formula, space group, functional, remark, mean atomic volume [Å³/atom], expt.
ordered GeS0.25Se0.25Te0.5, "Pmm2, orthorhombic", SevenNet-l3i5 (machine-learned potential), -, 26.1, -
GaInO3, "Cm, monoclinic", SevenNet-l3i5 (machine-learned potential), -, 12.5, GaInO3 (P63/mmc): volume = 11.42 Å³/atom (diffraction)
Cd4TeSe3, P-43m, PET-OMat-S+D3(BJ) (machine-learned potential), -, 30.2, -
Sn2Ni2Pd4Ge, "Pm, monoclinic", optB88-vdW, -, 16.2, -
Ag2Na2OTe, Cmm2, SevenNet-0 (machine-learned potential), doubtful: it relaxed to a cell whose proportions differ from the given one's by over 8%, 28.3, -
ordered Mg0.6Zn0.4O, "R-3m, rhombohedral", DFT-PBE, -, 9.8, -
ordered CdI1.5Cl0.5, "R-3m, rhombohedral", PBE+D3(BJ), -, 33.5, -
SnSb2S2Te2, R-3m, DFT-r2SCAN, -, 27.2, -
MnP2O6, P-31m, MACE-MPA-0 (machine-learned potential), -, 9.6, MnP2O6 (C2/c): volume = 12.59 Å³/atom (diffraction)
Ru, Cmcm, DFT-PBE, -, 13.8, Ru (P63/mmc): volume = 13.57 Å³/atom (diffraction)
MnFe2Ni9, P-3m1, MEAM (force field), -, 11.3, -
B2 FeRh, Pm-3m, PET-OMat-S (machine-learned potential), -, 13.5, volume = 13.41 Å³/atom (diffraction)